| Compound | Space group | System | Theory | Remark | Result | measured |
|---|---|---|---|---|---|---|
| PtPd2 | I4/mmm, #139 | (001) facet, slab thickness = 11.9 Å | DFT-PBEsol | doubtful: it includes the strain energy of another functional's geometry | surface formation energy 1.9 J m⁻² | - |
| BaCaSn2O6 | Fm-3m | - | DFT (r2SCAN) | - | elastic Debye temperature θ_D 555.2 K | - |
| Ta2Nb3N5 | P-6m2, #187 | substitutional Ti on the Ta site (TiTa), 1-in-8 replacement | DFT-PBE | - | substitution energy -0.5 eV | - |
| cubic cesium iodide | - | (110) facet, slab thickness = 9.9 Å | DFT (r2SCAN) | - | calculated energy band gap 4.0 eV | bulk CsI (Pm-3m): band gap 6.2 eV |
| tetradymite-type Sb2SeTe2 | R-3m | sheet, 2 layers | PBE+D3(BJ) | - | nearest-neighbor distance averaged over all atoms 2.984 Å; vertical height h between the lowest and highest atoms 16.88 Å; average layer spacing d_avg 9.821 Å | - |
| TaVNb2O10 | Cm, #8 | - | MACE-MPA-0+D3(BJ) (machine-learned potential) | - | mean atomic volume 14 Å^3/atom | - |
| ZrSiC2 | R3m, #160 | substitutional Hf on the Zr site (HfZr), 1-in-7 replacement | DFT-PBEsol | - | lattice parameter along the a axis 3.286 Å; unit-cell parameter c 16.86 Å; doped-site bond distance d_avg, averaged over the 4 nearest neighbours 2.126 Å; volume change per atom -0.216 % | - |
| AgPdAl2 | Fm-3m, #225 | - | revPBE | - | near-Fermi-level density of states (DOS, window half-width ≈ 0.4 eV) 0.216 states/eV per atom | - |
| PbSnSe2 | R-3m, #166 | (11-20) facet, slab thickness = 4.3 Å | DFT-PBE | doubtful: it includes the strain energy of another functional's geometry | surface formation energy 0.2 J m⁻² | - |
| cadmium tin arsenide | R-3m, #166 | - | RPBE | - | near-Fermi-level density of states (DOS, window half-width ≈ 0.2 eV) 0.545 states/eV per atom; average band velocity magnitude at E_F 7.725 10⁵ m/s | - |
| Na2LiRh3O6 | C2/m | (010) surface, 9.4 Å film | DFT (r2SCAN) | - | conduction band minimum below the vacuum level 3.4 eV | - |
| NiAgCu2 | I-4m2 | (100) surface, 7.4 Å film | DFT (LDA) | - | work function 5.0 eV | - |
| WMoSe2Te2 | Pm, #6 | freestanding sheet, 2 layers thick | DFT (LDA) | doubtful | conduction band minimum below the vacuum level 4.0 eV | - |
| Al2B3As2P3 | Cm | - | PET-MAD-S 1.6+D3(BJ) (machine-learned potential) | - | Voigt–Reuss–Hill shear modulus 80.43 GPa; Young's modulus (Voigt–Reuss–Hill average) 193.0 GPa; frequency of the highest optical mode at Γ in the computed cell 708.0 1/cm; energy of mixing ΔE_mix (reference states: Al2B3P5 and Al2B3As5, both in space group Cm) 21.99 meV atom⁻¹; Poisson's ratio (Voigt–Reuss–Hill average) 0.200; empirically predicted hardness H_V 12.14 GPa | - |
| NiCu2Al3 | P2/m, #10 | - | DFT-PBE | - | near-Fermi-level density of states (DOS, window half-width ≈ 0.4 eV) 0.221 states/eV per atom | - |
| Nb2CN | R-3m, #166 | neutral C antisite on the N site (CN), 28-atom simulation cell | DFT-PBEsol | - | near-Fermi-level density of states (DOS, window half-width ≈ 0.4 eV) 0.347 states/eV per atom | - |
| Sr2TiSnO6 | I4/m | neutral Sr vacancy, 30-atom cell | DFT-PBE | - | avg. 1NN radial relaxation around the defect (+ outward, − inward) 0.060 Å; maximum displacement of a host atom from its unrelaxed position 0.334 Å | - |
| PtSSe | - | freestanding sheet | LDA (VWN) | - | calculated energy band gap 1.5 eV | - |
| zinc gallate spinel | - | substitutional N on the O site (NO), dopant: N, 6.25% | PBE+D3(BJ) | - | total spin magnetic moment of the cell 1 μ_B; maximum site-projected spin moment 0.215 μ_B | - |
| Si | Pm-3m | - | DFT (r2SCAN) | - | near-Fermi-level density of states (DOS, window half-width ≈ 0.4 eV) 0.439 states/eV per atom | - |
| wurtzite zinc(II) oxide | - | - | DFT-PBE | - | mean atomic volume 12 Å^3/atom | volume 11.90 Å³/atom (298 K, diffraction) |
| AlB3N3P | Cm, #8 | (010) facet, slab thickness = 7.0 Å | LAK | - | conduction band minimum below the vacuum level 3.9 eV | - |
| rock-salt TaC | Fm-3m | neutral Ta vacancy, 32-atom cell, Ta-rich | DFT (r2SCAN) | doubtful | formation enthalpy 3.6 eV | - |
| Al2NP | P3m1, #156 | (11-20) facet, slab thickness = 5.2 Å | DFT-PBE | - | conduction band minimum below the vacuum level 4.0 eV | - |
| Pb4SnSeTe4 | R3m, #160 | (11-20) facet, slab thickness = 4.6 Å | DFT-PBE | - | nearest-neighbor distance averaged over all atoms 2.976 Å; slab thickness between the outermost nuclei 2.594 Å; separation of the closest pair of atoms 2.754 Å | - |
| Ba2CuO2Se | P4/mmm | P substituting for O, 1 in 8 | DFT-PBE | - | lattice parameter along the a axis 4.135 Å; unit-cell parameter c 7.697 Å; doped-site bond distance d_avg, averaged over the 2 nearest neighbours 2.155 Å; volume change per atom 4.144 % | - |
| InSbSTe2 | R3m, #160 | freestanding sheet, 3 layers thick | PBEsol+D3 | doubtful | conduction band minimum below the vacuum level 4.9 eV | - |
| MgAu2SiS4 | Pmn21 | sheet, 2 layers | HSE06@PBE | doubtful: the step to a band edge, which was taken from another method's bands, may not hold here | ionization potential 5.8 eV | - |
| monoclinic sodium hydroxide | - | (010) facet, slab thickness = 6.7 Å | HSE06@PBE | - | conduction band minimum below the vacuum level 1.3 eV | - |
| manganese chloride | Ccce, #68 | - | vdW-DF-cx | - | maximum site-projected spin moment 4.460 μ_B | - |
| Mg2ZnSTe2 | P3m1, #156 | (11-20) facet, slab thickness = 4.3 Å | PBE+D3(BJ) | - | conduction band minimum below the vacuum level 3.0 eV | - |
| Ga2AsSb | Pmc21 | (010) surface, 21.9 Å film | vdW-DF-cx | doubtful: it includes the strain energy of another functional's geometry | surface formation energy 0.6 J m⁻² | - |